Simulation summary

CoIn2 in P4/mmm was studied in PBEsol, where its average volume per atom equals 18.8 Å3/atom. When CoIn2 (Fddd) is measured, the volume is 18.46 Å³/atom (diffraction).

Within PBEsol, TiTaMo4 in #216 is found to have a density of states N(E) averaged over approximately EF ± 0.4 eV of 0.816 states/eV per atom.

Ge2SeTe in #6 was studied in HSE06, where its median energy of optical transitions equals 3.027 eV.

indium bismuthide (InBi) in #129 was studied in LDA (VWN), where its density of states N(E) averaged over approximately EF ± 0.4 eV equals 0.356 states/eV per atom.

Within PBEsol, Fe2SiSe in Cmcm is found to have a formation energy per atom of -0.19 eV per atom.

Within HSE06, Fe2CoPdNi4 in #123 (SL with (m, n) = (1, 1)) is found to have a theoretical bandgap energy of 0.00 eV.

SnSiO4 in #65 was studied in rigid-ion Morse (force field), where its average volume per atom equals 10.1 Å3/atom.

TiNi2Si2 in #139 was studied in HSE06, where its density of states N(E) averaged over approximately EF ± 0.4 eV equals 0.477 states/eV per atom.